First-principles data

Crystal & Space group & System & Functional & Remark & Result & observed \\
\hline
Fe3Co2Mn & #164 & ε_biax = +1% in the (0001) plane & revPBE & - & density of states within about 0.2 eV of the Fermi energy 0.858 states/eV per atom; spin polarization P close to the Fermi level 37.97 %; largest local spin magnetic moment μ_spin 2.608 Bohr magnetons & - \\
YbReMnSb2 & #156 & - & MS2 & 4f moments left out & density of states within about 0.2 eV of the Fermi energy 0.470 states/eV per atom; spin polarization P close to the Fermi level 36.65 %; largest local spin magnetic moment μ_spin 3.231 Bohr magnetons & - \\
nickel monosilicide & #194 & initially NiAs-type & GGA-PBE & - & density of states within about 0.2 eV of the Fermi energy 0.419 states/eV per atom & - \\
rocksalt ferrous oxide & - & - & LAK & - & density of states within about 0.2 eV of the Fermi energy 0.570 states/eV per atom; average v_F 3.540 10⁵ m/s; spin polarization P close to the Fermi level -99.97 %; largest local spin magnetic moment μ_spin 3.696 Bohr magnetons & ordered moment = 4.03 μB (for Fe, for the composition Fe₀.₉₉O, at 8 K, by neutron diffraction, on a powder) \\
NbHfSe2Te2 & #187 & at 3 gigapascals & GGA-PBEsol & - & density of states within about 0.2 eV of the Fermi energy 0.725 states/eV per atom & - \\
HfWCGe & #160 & - & GGA-PBE & - & density of states within about 0.2 eV of the Fermi energy 0.378 states/eV per atom; average v_F 4.389 10⁵ m/s & - \\
ordered InTe0.5S0.5 & #166 & - & PW91 & - & density of states within about 0.2 eV of the Fermi energy 0.485 states/eV per atom; average v_F 7.254 10⁵ m/s & - \\
PbCdH4 & #123 & - & SCAN & - & density of states within about 0.2 eV of the Fermi energy 0.085 states/eV per atom & - \\
Ba2NbSnO6 & #123 & ε_biax = -1.5% in the (001) plane & GGA-PBE & - & density of states within about 0.2 eV of the Fermi energy 0.298 states/eV per atom & - \\
CdIn & P-6m2 & - & GGA-PBE & - & density of states within about 0.2 eV of the Fermi energy 0.450 states/eV per atom; average v_F 12.63 10⁵ m/s & - \\
hexagonal molybdenum phosphide & - & - & PBE+D2 & - & density of states within about 0.2 eV of the Fermi energy 0.399 states/eV per atom; average v_F 6.098 10⁵ m/s & - \\
Ag3In3GaSb & #6 & in the Ag3In3SnSb lattice & GGA-PBE & - & density of states within about 0.2 eV of the Fermi energy 0.382 states/eV per atom & - \\
ordered MgMnS0.5Se0.5Te & #99 & - & DFT-LDA & not the ground state & density of states within about 0.2 eV of the Fermi energy 0.166 states/eV per atom; spin polarization P close to the Fermi level -3.45 %; largest local spin magnetic moment μ_spin 4.787 Bohr magnetons & - \\
MoReS3Se & - & two-dimensional (2D) nanosheet, uniaxial ε = +1.5% along the shortest lattice translation & r2SCAN meta-GGA & - & density of states within about 0.2 eV of the Fermi energy 0.496 states/eV per atom & - \\
MoSiC2 & P3m1 & +2% biaxial strain in the (10-10) plane & GGA-PBEsol & doubtful: the average over energy may be far from the value at the Fermi level itself, and can even change the other way & density of states within about 0.2 eV of the Fermi energy 0.303 states/eV per atom & - \\
PtGe & Pnma & on the lattice of NiGe & GGA-PBE & - & density of states within about 0.2 eV of the Fermi energy 0.214 states/eV per atom & - \\
Ti2SiGe & C2/m & -1.2% biaxial strain in the (010) plane & WC & - & density of states within about 0.2 eV of the Fermi energy 0.501 states/eV per atom & - \\
Mn2PCl & P3m1 & spins alternating (11-20) planes & GGA-PBEsol & - & density of states within about 0.2 eV of the Fermi energy 0.609 states/eV per atom; largest local spin magnetic moment μ_spin 3.391 Bohr magnetons; energy relative to the FM-initialized state -107.3 meV per Mn atom & - \\
OsCo & #221 & in the FeCo lattice & GGA-PBEsol & - & density of states within about 0.2 eV of the Fermi energy 1.544 states/eV per atom; average v_F 3.221 10⁵ m/s; spin polarization P close to the Fermi level -55.89 %; c11 361.9 GPa; c12 614.6 GPa; c44 315.4 GPa & - \\
LiPt4Au2Cd & #47 & ε_biax = +2.4% in the (001) plane & GGA-PBE & - & density of states within about 0.2 eV of the Fermi energy 0.500 states/eV per atom; mean in-plane normal stress in the tension-positive convention 3.462 GPa & - \\
NbSiC2 & #186 & - & WC & - & density of states within about 0.2 eV of the Fermi energy 0.415 states/eV per atom & - \\
W2MoCrN4 & #164 & uniaxial strain ∥ [11-20]: -0.75% & GGA-PBEsol & doubtful & density of states within about 0.2 eV of the Fermi energy 0.455 states/eV per atom; total energy per atom referenced to zero strain 1.052 meV per atom; σ_uniaxial (tensile > 0) -4.481 GPa & - \\
Ta2Se3S & - & sheet & GGA-PBE & doubtful & density of states within about 0.2 eV of the Fermi energy 0.441 states/eV per atom & - \\
ordered GeS1.5Se0.5 & #156 & - & optB88-vdW & - & density of states within about 0.2 eV of the Fermi energy 0.166 states/eV per atom & - \\